| formula | symmetry | theory | average volume per atom [Å³/atom] | experimental value |
|---|---|---|---|---|
| Sn2Au2Sr3 | C2/m, #12 | GGA-PBEsol | 29.8 | - |
| CaAu2GaAl | I-4m2 | r²SCAN | 20.3 | - |
| AuCsO | I4/mmm, #139 | r²SCAN+D3(BJ)-ATM | 26.5 | volume 26.54 Å³/atom (diffraction) |
| disilicon carbide | I4_1/amd, #141 | Tersoff (force field) | 12.7 | - |
| GaIn3Se3S | Cm, #8 | MACE-MPA-0+D3(BJ) (machine-learned potential) | 28.2 | - |
| Pb2RuSrO6 | P2_1/c, #14 | SevenNet-l3i5 (machine-learned potential) | 15.4 | - |
| Ga5AlN2As4 | Cm | GGA-PBEsol | 18.3 | - |
| Ir2RuY4 | R-3m, #166 | r²SCAN+D3(BJ) | 22.0 | - |